First-principles data

Ra2ZnSeO6 (Fm-3m); PET-MAD-S 1.6 (machine-learned potential) (remark: without LO-TO splitting); highest zone-center phonon 573 cm⁻¹
KIF (I4/mmm); DD-RSH-CAM; calculated smallest direct gap 4.193 eV
ordered Cd0.75Zn0.25Se0.75Te0.25 (Cm), +0.75% axial strain in the [100] direction; GGA-PBEsol (remark: without LO-TO splitting); highest zone-center phonon 195 cm⁻¹
Sr2SeS2 (C2/m); rMGGAC; hole mass (harmonic mean over directions) 0.750 m_e
ordered ZnSi0.75Ge0.25N2 (P1), under 3 GPa pressure; r²SCAN; volume 10.4 Å³ per atom
ordered Cd0.8Zn0.2Se0.4Te0.6 (R3m); GGA-PBEsol; lowest optical phonon at the zone centre (negative if imaginary) 21.86 cm⁻¹; mean lattice thermal conductivity at 300 K 3.567 W/(m K); lattice thermal conductivity across the c axis at 300 K 3.817 W/(m K); mean lattice thermal conductivity at 300 K with a single isotope of each element 3.614 W/(m K)
NaLi5H4At2 (C222); GGA-PBEsol; formation energy -0.59 eV per atom
Ta3Nb3Mo2WMn3 (Imm2); HSE; density of states within about 0.4 eV of the Fermi level 0.604 states/eV per atom; energy of mixing from TaNbMoMn and TaNbWMn in the F-43m structure -0.797 meV/atom
ordered In0.5Ga0.25Al0.25As0.5P0.5 (Cm); DFT-LDA; energy of mixing from In2GaAlAs4 and In2GaAlP4 in the Cm structure 4.969 meV/atom
CdZn2S2Se (Imm2); HSE; calculated smallest direct gap 2.282 eV
Ca2CdSe3 (Immm); vdW-DF3-opt2; volume 26.4 Å³ per atom
rock-salt BaO (Fm-3m), under 0.5 GPa pressure; GGA-PBEsol; volume 20.5 Å³ per atom
La2PdCuGe2 (P-6m2), under 6 GPa pressure; HSE; volume 21.3 Å³ per atom
H2Ba2SOI2 (Cm); vdW-DF2; bulk modulus 23 GPa
ZrAuCuSn (Pmmm); r²SCAN; formation energy -0.32 eV per atom
ordered AlAs0.5Sb0.5 (P3m1); GGA-PBEsol; lattice constant a 4.177 Å; lattice constant c 6.889 Å; density 3.999 g/cm³; mean distance to the nearest neighbour 2.521 Å
lonsdaleite Si, -0.75% isotropic strain within the (0001) plane; HSE; calculated band gap 1.00 eV; vs experiment: unstrained Si (4-layer polytype, P63/mmc): band gap 1.2 eV (optical transmission)
Ti2Se (P63/mmc); CHGNet 0.3.0 (machine-learned potential); volume 17.5 Å³ per atom; vs experiment: Ti2Se (Pnnm): volume 16.46 Å³/atom (diffraction)
SrPt3Ga4 (P4/mmm); HSE; formation energy -0.82 eV per atom
wurtzite GaN (P63mc); r²SCAN; volume 11.4 Å³ per atom; vs experiment: volume 11.52 Å³/atom (diffraction)
TiRe (Pm-3m); HSE; calculated band gap 0.00 eV
YCoAl5 (P4/mmm), +3% axial strain in the [100] direction; HSE; density of states within about 0.2 eV of the Fermi level 0.231 states/eV per atom; energy relative to the unstrained cell 9.582 meV/atom; uniaxial stress, positive in tension 5.857 GPa
ordered In0.5Ga0.5Se0.5S0.5 (Pm); GGA-PBEsol; hole mass (harmonic mean over directions) 0.506 m_e; highest zone-centre vibration of the computed cell 386.8 cm⁻¹; energy of mixing from InGaS2 and InGaSe2 in the P21/m structure 6.277 meV/atom
ordered In0.2Al0.8P0.6As0.4 (R3m); PET-OMAD-S+D3(BJ) (machine-learned potential); volume 21.8 Å³ per atom
ZnSiN2 (P3m1); GGA-PBEsol; calculated smallest direct gap 0.766 eV
Li2SiTeO6 (R3); r²SCAN+rVV10; electron effective mass 0.67 electron masses
ordered Cd0.5Zn0.5S0.75Se0.25 (R3m); HLE16; electron effective mass 0.25 electron masses
Ge4F4I3Br (Cm); HSE; calculated band gap 3.26 eV
Y2InSc3O6 (C2/m); r²SCAN; volume 16.2 Å³ per atom
MgLaCu2P2 (P-3m1); vdW-DF-C09; volume 17.2 Å³ per atom
Cs2HgPo2 (C2/m), +1.5% axial strain in the [001] direction; GGA-PBEsol; energy relative to the unstrained cell 0.372 meV/atom; uniaxial stress, positive in tension 0.152 GPa
ZnSc2Au (Fm-3m); r²SCAN; formation energy -0.65 eV per atom